- Ta2W6CoAl in Pmma: DFT-r2SCAN surface energy of the most stable facet and termination 1.94 J m⁻², work function Φ for the most stable facet and termination 4.61 eV, Al fraction of the lowest-energy surface in top view 62 %
- KScO2 (potassium scandium oxide) in R-3m, #166, (10-14) surface: DFT-r2SCAN depth of the valence band maximum below the vacuum level in semilocal DFT 4.29 eV, E_vac − E_CBM (semilocal DFT) 0.10 eV
- intermetallic ScNi3 in Pmc21, #26: DFT-r2SCAN shear modulus of elasticity 66 GPa, Young's modulus E 173 GPa
- intermetallic Ti2Mo3 in R-3m, #166: DFT-r2SCAN V/N 16 A^3/atom
- LiYO2 (lithium yttrium oxide) in Pnma, #62: DFT-r2SCAN V/N 12 A^3/atom; vs expt.: LiYO2 (P21/c): volume = 12.87 Å³/atom (diffraction)
- NaGdI4 in P2/c: PBEsol, at the ground state's structure estimated depth of the Ce³⁺ 5d level below the conduction band edge 0.91 eV
- intermetallic ScAu2 (110) surface in I4/mmm, #139: DFT-r2SCAN specific surface energy 1.2 J m⁻²
- intermetallic RuPt2 in P63/mmc, #194: r2SCAN+rVV10 formation energy from the elements 0.0 eV per atom
- intermetallic NaYNiGa3 (001) surface in I-4m2, #119, without spin polarization: DFT-r2SCAN electron work function 2.8 eV
- KBa4GeSe4 in P-42m, #111: DFT-r2SCAN bulk elastic modulus 30 GPa
- ScAl3N4 (scandium aluminum nitride) in Cm, #8: DFT-HSE06 calculated smallest valence-to-conduction band separation at the same k-point 5.09 eV
- MoC in Immm, (001) surface, slab: large: DFT-r2SCAN r²SCAN adsorption energy of H2O -0.26 eV
- MoSeS in Pnnm: DFT-r2SCAN volumetric mass density 5.62 g cm⁻³, energy above the convex hull of competing phases -1 meV per atom, cohesive energy per atom 4.57 eV per atom
- KDyP2O7·2H2O in P21/c: DFT-r2SCAN electronic dielectric permittivity ε_el (r2SCAN meta-GGA) 2.41
- intermetallic ThPdSn in Pnma, #62: DFT (LDA) formation energy from the elements -0.8 eV per atom
- Bi2SeS2 in P321, #150: DFT-HSE06 calculated smallest valence-to-conduction band separation at the same k-point 1.18 eV
- intermetallic Hf3Be5Tl in R-3m, #166: r2SCAN+rVV10 formation energy from the elements -0.1 eV per atom
- EuZr6WO16 (europium zirconium tungsten oxide) in P1, #1: DFT-r2SCAN volumetric mass density 6.49 g cm⁻³, energy above the convex hull of competing phases 73 meV per atom, cohesive energy per atom 7.19 eV per atom
- Zr(CO3)(OH)2 in P21, #4: r2SCAN+rVV10 V/N 8 A^3/atom
- strontium monoxide in R-3m, #166: DFT-r2SCAN V/N 17 A^3/atom; vs expt.: SrO (Fm-3m): volume = 17.18 Å³/atom (diffraction)
- GdGa18B5N24 in P1, #1: DFT-r2SCAN volumetric mass density 6.00 g cm⁻³, energy above the convex hull of competing phases 182 meV per atom, cohesive energy per atom 4.86 eV per atom
- BiSbSiO6 in P312, #149: DFT-r2SCAN volumetric mass density 6.90 g cm⁻³, energy above the convex hull of competing phases 78 meV per atom, cohesive energy per atom 4.89 eV per atom
- TcSn15Ge31Si16S in P1, #1: DFT-r2SCAN (remark: the magnetic order is undecided) site magnetic moment (max.) 2.02 μB, saturation magnetization 0.02 T, energy gain of the FM state over the most stable alternative spin configuration -1 meV per magnetic atom
- Sb(SO4)F3 in P213, (110) surface: r2SCAN+rVV10 depth of the valence band maximum below the vacuum level in semilocal DFT 10.00 eV, E_vac − E_CBM (semilocal DFT) 5.79 eV
- HgIn4As4Se in R3m, #160: r2SCAN+rVV10 formation energy from the elements -0.3 eV per atom
- Ba8Mo8O31(O2) in P1, #1: DFT-r2SCAN V/N 17 A^3/atom
- TiFeSb (titanium iron antimonide) in P4/nmm, #129: DFT-r2SCAN magnetization M 0.4 μB per atom
- CaLu2Rh2GeSi2 in Cmc21, #36: DFT-r2SCAN shear modulus of elasticity 65 GPa, Young's modulus E 161 GPa
- KNaAl2Te2S2 in C2/c, #15: r2SCAN+rVV10 formation energy from the elements -1.1 eV per atom
- monticellite (calcium magnesium orthosilicate) in Pnma, #62: PBE0 V/N 12 A^3/atom; vs expt.: volume = 12.20 Å³/atom (diffraction)
- Ni3InC (nickel indium carbide) in Pm-3m, #221: DFT-r2SCAN bulk elastic modulus 206 GPa
- zinc aluminum selenide (100) surface in I-4, #82: r2SCAN+rVV10 ionization potential 6.1 eV